Comparing methods with experiment: volume

### Li2Sm2Ge3 (Cmcm)
| source | value | notes |
|---|---|---|
| r2SCAN meta-GGA | 19.9 Å³/atom | calculated |
| expt. | 19.75 Å³/atom | 200 K, diffraction |

### BiFeO3 (R3c)
| source | value | notes |
|---|---|---|
| DFT-LDA | 10.91 Å³/atom | calculated |
| SevenNet-l3i5 (machine-learned potential) | 12.94 Å³/atom | calculated |
| expt. | 12.40 Å³/atom | 10 K, diffraction |
| expt. | 12.47 Å³/atom | 295 K, diffraction |
| expt. | 12.36 Å³/atom | 296 K, diffraction |
| expt. | 12.46 Å³/atom | 298 K, diffraction |

### KNaSe (Pnma)
| source | value | notes |
|---|---|---|
| r2SCAN meta-GGA | 27.95 Å³/atom | calculated |
| DFT (PBEsol) | 27.42 Å³/atom | calculated |
| WC | 27.59 Å³/atom | calculated |
| vdW-DF-cx | 28.08 Å³/atom | calculated |
| DFT (PBE) | 28.87 Å³/atom | calculated |
| HSE06 hybrid DFT | 28.24 Å³/atom | calculated |
| r²SCAN+rVV10 | 27.38 Å³/atom | calculated |
| MACE-MPA-0 (machine-learned potential) | 28.62 Å³/atom | calculated |
| expt. | 28.00 Å³/atom | diffraction |

### TiCl3 (C2/m)
| source | value | notes |
|---|---|---|
| DFT (PBE) | 27.65 Å³/atom | calculated |
| r²SCAN+U+rVV10 | 24.21 Å³/atom | calculated |
| r²SCAN+rVV10 | 23.17 Å³/atom | calculated |
| expt. | 23.39 Å³/atom | diffraction |